Calculated properties

| Crystal | Symmetry | System | experimental value | Method | N(E) within ~0.2 eV of EF [states/eV per atom] | Polarization-averaged intraband plasma energy [eV] | Direction-averaged ρλ [10⁻¹⁶ Ω m²] | Energy relative to the unstrained structure [meV atom⁻¹] | avg. in-plane stress (+ = tension) [GPa] |
|---|---|---|---|---|---|---|---|---|---|
| C54 TiSi2 | Fddd | +1.6% biaxial strain in the (100) plane | unstrained TiSi2 (Fddd): plasma energy 4.2 eV (Drude fit to optical constants) | GGA-PBEsol | 0.381 | 5.067 | 12.19 | 8.275 | 5.758 |